| formula | symmetry | case | theory | remark | result | experimental value |
|---|---|---|---|---|---|---|
| BaMnGe | P4/nmm | -3% biaxial strain in the (100) plane | r2SCAN+rVV10 | - | calculated E_gap 0.00 eV | - |
| Sc2MgSi2 | P4/mbm | - | r2SCAN+rVV10 | - | V/N 18.6 A^3/atom | - |
| LaSbO4 | Cmmm, no. 65 | - | vdW-DF-cx | - | calculated Eg^dir 1.069 eV | - |
| SrAl2O4 | C2, no. 5 | (010) biaxial strain, ε = +1.5% | r²SCAN | - | strain energy per atom 2.812 meV per atom; avg. in-plane stress (+ = tension) 2.153 GPa | - |
| NiB2 | Pmmn | - | HSE | - | ΔHf 0.08 eV atom⁻¹ | - |
| HfSi | Cmcm, no. 63 | - | r²SCAN | - | unit-cell edge length a 3.695 Å; b 9.797 Å; lattice parameter c 3.727 Å; density 10.17 g/cm3; average nearest-neighbor distance 2.558 Å; shortest Hf nearest-neighbor distance 2.697 Å | HfSi (FeB type, Pnma): density 10.27 g/cm³ |
| Mo3RhAl4 | Cmmm, no. 65 | - | GGA-PBEsol | - | density of states N(E) averaged over approximately EF ± 0.2 eV 0.600 states/eV per atom; Voigt–Reuss–Hill shear modulus 74.45 GPa; polycrystalline Young's modulus (Hill) 197.1 GPa; Poisson's ratio (Voigt–Reuss–Hill average) 0.324; longitudinal wave velocity of the polycrystalline aggregate 6.335 km/s; polycrystalline transverse sound velocity 3.233 km/s | - |
| SiGe4C | P3m1, no. 156 | uniaxial [1-100] strain of +2.25%, laterally clamped | GFN1-xTB (tight binding) | - | density of states N(E) averaged over approximately EF ± 0.2 eV 0.123 states/eV per atom; strain energy per atom 2.919 meV per atom; tension-positive uniaxial stress 1.890 GPa | - |
| Ba2ScO3 | Immm, no. 71 | uniaxial [001] strain of +1.5%, laterally clamped | r²SCAN | - | average nearest-neighbor distance 2.325 Å; minimum first-shell distance around Ba 2.774 Å; largest Ba–ligand distance in the first coordination shell 2.846 Å | - |
| YCoH6 | R-3m, no. 166 | - | SevenNet-l3i5 (machine-learned potential) | - | Voigt–Reuss–Hill shear modulus 29.62 GPa; polycrystalline Young's modulus (Hill) 80.33 GPa; stiffness matrix element C11 150.4 GPa; stiffness matrix element C12 74.55 GPa; stiffness matrix element C13 64.01 GPa; stiffness matrix element C33 133.0 GPa | - |
| SnWSSe3 | P3m1, no. 156 | - | rVV10 | - | calculated E_gap 0.00 eV | - |
| Mo2IrNi | I4/mmm, no. 139 | - | HSE | - | density of states N(E) averaged over approximately EF ± 0.2 eV 0.549 states/eV per atom; average electron speed at the Fermi level 5.179 10⁵ m/s | - |
| La2Co4AsP3 | Amm2, no. 38 | - | GGA-PBEsol | - | V/N 15.7 A^3/atom | - |
| CuInGa4O8 | F-43m, no. 216 | - | BEEF-vdW | - | calculated E_gap 0.00 eV | - |
| HfFe4Pd | F-43m | +6.75% shear strain between [110] and [001] | HSE | - | calculated E_gap 0.00 eV | - |
| BaMgPd2Al2 | P-3m1 | - | HSE | - | density of states N(E) averaged over approximately EF ± 0.2 eV 0.473 states/eV per atom | - |
| MgZn5SSe5 | Pm, no. 6 | - | r²SCAN | - | V/N 22.7 A^3/atom | - |
| NbHf2SiC4 | P3m1, no. 156 | in the NbTi2SiC4 lattice | r²SCAN | - | average nearest-neighbor distance 1.967 Å; avg. NN distance at the Hf site (4 neighbors) 2.074 Å | - |
| NiTa2S6 | P4_2/mnm, no. 136 | - | HSE | - | ΔHf -0.76 eV atom⁻¹ | - |
| CaSiPAs | I212121 | - | r2SCAN+D3(BJ) | doubtful | CBM effective mass 0.50 m0 | - |
| MgMnNi4Au2N2 | I4/mmm, no. 139 | - | MACE-MPA-0 (machine-learned potential) | not the ground state | ΔHf -0.18 eV atom⁻¹ | - |
| Co2CdGe2 | C2/m | - | HISS | - | V/N 14.3 A^3/atom | - |
| half-Heusler VFeSb | - | (001) biaxial strain, ε = -0.8% | GGA-PBEsol | - | V/N 15.5 A^3/atom | - |
| WMoS4 | P-6m2, no. 187 | (0001) biaxial strain, ε = +3% | optB88-vdW | - | calculated E_gap 0.31 eV | unstrained WMoS4 (alloy, P63/mmc): band gap 1.4 eV (photoluminescence at ambient conditions) |